Calculated properties

hybrid DFT (HSE06) predicts that Ca3Sc3Sn2TaO14 (space group P321) (at 6 GPa) has an a-axis lattice constant of 8.225 Å, a c of 5.245 Å, a calculated density of 4.849 g/cc, a mean nearest-neighbour distance of 2.000 Å, a distance from oxygen to the closest atom in its first coordination shell of 1.915 Å and a first-shell O bond distance (max.) of 2.020 Å.
hybrid DFT (HSE06) predicts that ZnO (space group P3m1) (-1.2% uniaxial strain along [11-20]) has a calculated bandgap energy of 2.40 eV. Experiment gives unstrained ZnO (P63mc) a band gap of 3.37 eV (powder, 10 K, photoluminescence).
DFT (PBEsol) predicts that Al₂NiRu₄Ta (space group R-3m) has a calculated bandgap energy of 0.00 eV.
rVV10 predicts that Ge3Cl8 (space group F-43c) (at 6 GPa) (remark: doubtful) has a mh* (harmonic average over directions) of 7.263 mₑ.
DFT (PBEsol) gives Cu₂NCl (space group P-6m2) a magnetization M of 0.14 μB/atom.
DFT (r2SCAN) gives monoclinic Pt₃Si (biaxial ε∥ = -1.5%, (001) plane) a first-shell Pt bond distance (max.) of 3.164 Å and a relative change in the (001) interplanar spacing of 2.062 %.
hybrid DFT (HSE06) predicts that Ba₃SSe₂ (space group Immm) has an a-axis lattice constant of 4.631 Å, a b-axis length of 6.562 Å, a c of 13.91 Å, a calculated density of 4.730 g/cc, a mean nearest-neighbour distance of 3.253 Å and a distance from selenium to the closest atom in its first coordination shell of 3.282 Å.
DFT (PBEsol) gives yttrium iron garnet (YIG) a magnetization M of 0.85 μB/atom. Measurements on it find a saturation moment per atom of 0.251 μB (garnet).
optB86b-vdW gives VMn₂CoO₆ (space group P1) (lattice fixed to that of CoMn₂NbO₆) a density of states within about 0.2 eV of the Fermi energy of 0.442 states/eV per atom, a near-EF spin polarization of -92.72 % and a largest local spin magnetic moment μ_spin of 3.651 μB.
TM predicts that RhMo₃V₄ (space group P4/mmm) has a density of states within about 0.2 eV of the Fermi energy of 0.901 states/eV per atom.
DFT (PBEsol) predicts that ErZr2Ga4 (space group I4/mmm) has a largest local spin magnetic moment μ_spin of 2.540 μB.
r²SCANh gives Cs2CdSnTeSe3 (space group Cmm2) a calculated bandgap energy of 2.42 eV.
DFT (r2SCAN) predicts that SnAl₂ZnN₄ (space group P1) has an electron effective mass of 0.22 mₑ.
DFT (r2SCAN) gives Ag₂Te₂Se (space group C2/m) (-4.5% equibiaxial strain in (001), other strain components zero) a density of states within about 0.2 eV of the Fermi energy of 0.442 states/eV per atom and an average in-plane normal stress (+ tensile, − compressive) of -6.243 GPa.
EAM (force field) predicts that Ni₅Pd₄CoFe (space group Cm) (biaxial ε∥ = +1.5%, (001) plane) has an atomic volume of 12.8 Å³/atom.
SevenNet-0 (machine-learned potential) predicts that Cu₂NiCo₂ (space group R-3m) (remark: without LO-TO splitting) has a highest optical phonon frequency at Γ of 269 cm⁻¹.